{"formula": "cubic perovskite PbSnO3", "sg": "Pm-3m", "xc": "PET-MAD-S 1.6 (machine-learned potential)", "B_0 [GPa]": 166}
{"formula": "Li2LaBiS4", "sg": "C2/m", "xc": "DFT (PBEsol)", "V/N [Å^3/atom]": 21.5}
{"formula": "Cu2Ga2HfSnO8", "sg": "No. 44", "xc": "DFT (r2SCAN)", "V/N [Å^3/atom]": 11.6}
{"formula": "Ga2SiO5", "sg": "No. 62", "xc": "DFT (PBE)", "m_h* (harmonic average over directions) [m₀]": 3.084}
{"formula": "MoGeSi", "sg": "No. 107", "case": "+0.8% (001) biaxial strain", "xc": "DFT (PBEsol)", "remark": "doubtful: the average over energy may be far from the value at the Fermi level itself, and can even change the other way", "density of electronic states g(E) within roughly 0.2 eV on either side of the Fermi level [states/eV per atom]": 0.117}
{"formula": "SrTiNi2Sb2", "sg": "No. 160", "xc": "MS2", "density of electronic states g(E) within roughly 0.2 eV on either side of the Fermi level [states/eV per atom]": 0.301}
{"formula": "elemental selenium", "sg": "No. 152", "xc": "DFT-LDA", "V/N [Å^3/atom]": 22.8, "experiment": "volume 27.26 Å³/atom (diffraction)"}
{"formula": "Hf2ZrO6", "sg": "No. 164", "xc": "DFT (PBEsol)", "cell length a [Å]": 3.571, "lattice parameter c [Å]": 8.748, "density ρ [g/cc]": 9.353, "nearest-neighbor distance averaged over all atoms [Å]": 2.183}
{"formula": "TaWO4", "sg": "I-4m2", "xc": "DFT (r2SCAN)", "calculated bandgap [eV]": 0.00}
{"formula": "MoSeTe", "sg": "No. 156", "case": "+1.5% (0001) biaxial strain, out-of-plane dimension fixed", "xc": "r²SCAN+rVV10", "calculated smallest valence-to-conduction band gap at the same k-point [eV]": 0.562}
{"formula": "NbC", "sg": "F-43m", "case": "+1.5% uniaxial strain along [111]", "xc": "DFT (PBEsol)", "density of electronic states g(E) within roughly 0.2 eV on either side of the Fermi level [states/eV per atom]": 0.494, "average electron speed at the Fermi level [10⁵ m/s]": 5.404, "strain energy per atom [meV per atom]": 1.871, "uniaxial normal stress (compression negative) [GPa]": 3.058}
{"formula": "MoTe2", "sg": "P21/m", "xc": "r²SCAN+D3(BJ)", "cell length a [Å]": 6.321, "unit-cell parameter b [Å]": 3.495, "lattice parameter c [Å]": 13.99, "density ρ [g/cc]": 7.556, "nearest-neighbor distance averaged over all atoms [Å]": 2.733, "β angle of the conventional unit cell [deg]": 92.89, "experiment": "a = 6.328, b = 3.475, c = 13.861 Å (1T' monoclinic, single crystal, synchrotron XRD, on the paper's own axes), density 7.67 g/cm³ (β, monoclinic)"}
{"formula": "B2 cobalt monosilicide", "case": "+2.4% (111) biaxial strain", "xc": "PET-OMat-S (machine-learned potential)", "minimum optical phonon frequency ω_min at the Γ point (imaginary modes negative) [cm^-1]": 210.5}
{"formula": "Ge2SSe", "sg": "R-3m", "xc": "DFT (PBEsol)", "B_0 [GPa]": 69}
{"formula": "TaNb6N7", "sg": "No. 148", "case": "external pressure of 6 GPa", "xc": "DFT (r2SCAN)", "cell length a [Å]": 8.271, "lattice parameter c [Å]": 7.493, "density ρ [g/cc]": 9.386, "nearest-neighbor distance averaged over all atoms [Å]": 2.132, "min. Ta–1NN distance [Å]": 2.109, "d_max from Ta to its first coordination shell [Å]": 2.109}
{"formula": "neodymium copper oxide", "sg": "No. 139", "case": "fixed Gd2CuO4 cell", "xc": "DFT-LDA", "magnetic moment per atom [μB per atom]": 0.80}